Calculated properties

Ag3 Au1 La2 (space group Pmm2), at 3 GPa by DFT-PBEsol -> V/N 22.3 Å³/atom
BaMgPt2In (space group I-4m2) by DFT (r2SCAN) -> phonon-limited basal-plane resistivity at 300 K 16.66 μΩ-cm, e-ph resistivity at 300 K (I ∥ c) 17.58 μΩ-cm, λep 0.334, electronic MFP λe (T = 300 K) 9.618 nm
Fe2 Ga1 Zr1 (space group Fm-3m) by MS2 -> formation energy -0.26 eV per atom
Co4 Fe1 Ni1 (space group P3m1) by DFT-PBEsol -> elastic stiffness constant C13 114.3 GPa, elastic stiffness constant C33 399.5 GPa, elastic stiffness constant C44 71.32 GPa, highest spin moment of any atom 2.130 μ_B, Hill-averaged Poisson ratio 0.321, vL (polycrystal) 6.010 km s⁻¹
C2 Nb4 S1 Se1 Te2 (space group Cm), +1.5% biaxial strain in the (100) plane by r2SCAN+D3(BJ) (remark: without LO-TO splitting) -> highest phonon wavenumber at q = 0 (without LO–TO splitting) 570 1/cm
Ge1 Si4 Sn1 (space group P3m1) by DFT (r2SCAN) -> computed bandgap 0.35 eV
NaNCO (space group R3m), at 5 GPa by PET-MAD-S 1.6 (machine-learned potential) -> V/N 12.1 Å³/atom; vs measured: NaNCO (R3m) at ambient pressure: volume 13.93 Å³/atom (diffraction)
Hf4 Mg3 Zr2 (space group P-1) by r2SCAN+SOC -> V/N 22.8 Å³/atom